crystal & space group & case & theory & remark & result & observed \\
\hline
Ag2HgSiSe4 & Pmn21 & on the lattice of Ag2HgSiS4 & hybrid DFT (HSE06) & - & calculated lowest direct band-gap energy E_dir 1.444 eV & - \\
B4P2NSb & P-4m2 & - & HISS & doubtful & calculated lowest direct band-gap energy E_dir 0.662 eV & - \\
K₂PbCl₆ & P3̄m1, #164 & - & hybrid DFT (HSE06) & - & calculated lowest direct band-gap energy E_dir 2.643 eV & - \\
MgZnTe2 & Pmc21 & -1.2% biaxial strain in the (100) plane & r2SCANh & - & calculated lowest direct band-gap energy E_dir 2.672 eV & - \\
Zr₃SeS₅ & R3, #146 & +1% biaxial (0001) strain at constant perpendicular cell length & HSE06+D3 & - & calculated lowest direct band-gap energy E_dir 2.175 eV; ΔE vs. the undeformed cell 2.109 meV/atom; mean in-plane stress σ_∥ (positive = tensile) 1.500 GPa & - \\
RbBiS₂ & R3m, #160 & - & GW (G0W0 from HSE06) & - & calculated lowest direct band-gap energy E_dir 2.738 eV & - \\
In₃Ga₅Se₅S₃ & P3m1, #156 & biaxial ε_∥ = +0.75%, (0001) plane & DFT (LDA) & - & calculated lowest direct band-gap energy E_dir 0.489 eV & - \\
Al5As2P3 & R3m & - & hybrid DFT (HSE06) & - & calculated lowest direct band-gap energy E_dir 3.030 eV; orientationally averaged effective hole mass (harmonic average) 0.364 m_e & - \\
Zn₂GeO₄ & I4̄2m, #121 & - & HSEsol & - & calculated lowest direct band-gap energy E_dir 3.854 eV & Zn2GeO4 (R-3): band gap 4.4 eV (powder, diffuse reflectance) \\
orthorhombic Ag₂SO₄ & Fddd, #70 & - & hybrid DFT (HSE06) & - & calculated lowest direct band-gap energy E_dir 3.223 eV & - \\
ZnS & P6₃mc, #186 & +3% biaxial (0001) strain at constant perpendicular cell length & DFT (LDA) & - & calculated lowest direct band-gap energy E_dir 1.524 eV & unstrained ZnS (sphalerite, F-43m): band gap 3.6 eV (at Γ) \\
CClN & Pmmn & at 6 GPa & QSGW & - & calculated lowest direct band-gap energy E_dir 9.600 eV & - \\
Ga₂AlN₃ & Imm2, #44 & biaxial ε_∥ = +1%, (001) plane & M06 & - & calculated lowest direct band-gap energy E_dir 4.369 eV & Ga2AlN3 (alloy, P63mc): band gap 4.09 eV (film, photoluminescence peak) \\
K₂PtP₂ & Cmcm, #63 & - & hybrid DFT (HSE06) & - & calculated lowest direct band-gap energy E_dir 1.581 eV & - \\
ZrAs2O6F2 & P-3m1 & - & HSE06+D3 & - & calculated lowest direct band-gap energy E_dir 5.872 eV & - \\
TiGeO₄ & P2₁2₁2, #18 & lattice fixed to that of SnGeO₄ & DD-RSH-CAM & - & calculated lowest direct band-gap energy E_dir 4.747 eV & - \\